DFT results

When TeO3 (R-3c) is measured, the band gap is 3.25 eV (VF3-type rhombohedral (phase I, beta-TeO3), powder).
Task: estimate the sX-LDA result for TeO3 (R-3c).
Answer: computed maximum gap around the Fermi energy 2.708 eV and computed occupied-unoccupied gap 2.708 eV

Task: estimate the HSE result for a V_{O} (q = 0) center in PtRbO6I (P312) (27-atom cell).
Answer: computed maximum gap around the Fermi energy 1.995 eV and computed occupied-unoccupied gap 1.995 eV

Task: estimate the r²SCAN+rVV10 result for a Cd_{Te} (q = 0) center (site 2 of 3) in HgCd3Mg2Te6 (P-4m2) (24-atom cell).
Answer: computed maximum gap around the Fermi energy 0.704 eV and computed occupied-unoccupied gap 0.000 eV

Task: estimate the HISS result for a Mn_{Cr} center (site 1 of 4) in Cr3KS5 (C2/m) (1 in 12) (remark: not the ground state).
Answer: computed maximum gap around the Fermi energy 1.408 eV, computed occupied-unoccupied gap 1.408 eV, total spin moment m_s of the cell 37 Bohr magnetons and highest spin moment of any atom 4.079 Bohr magnetons

Task: estimate the r²SCAN result for a C_{N} center (next to 3 Ga and 1 In) in AlGa3In4N8 (Cmm2) (1 in 16).
Answer: computed maximum gap around the Fermi energy 0.621 eV and computed occupied-unoccupied gap 0.000 eV

Task: estimate the GW (G0W0 from r²SCAN) result for a V_{B} (q = 0) center (site 1 of 3) in Al2B5N7 (Cm) (42-atom cell) (remark: doubtful).
Answer: computed maximum gap around the Fermi energy 1.423 eV

Task: estimate the HSE result for a Si_{P} center in Cd3PI3 (Pm) (1 in 4).
Answer: computed maximum gap around the Fermi energy 0.853 eV, computed occupied-unoccupied gap 0.590 eV, total spin moment m_s of the cell 1 Bohr magnetons and highest spin moment of any atom 0.254 Bohr magnetons

Task: estimate the r²SCAN result for an O_{i} (q = 0) center in HfFe2PbO6 (Amm2) (30-atom cell) (remark: not the ground state).
Answer: computed maximum gap around the Fermi energy 0.786 eV and computed occupied-unoccupied gap 0.786 eV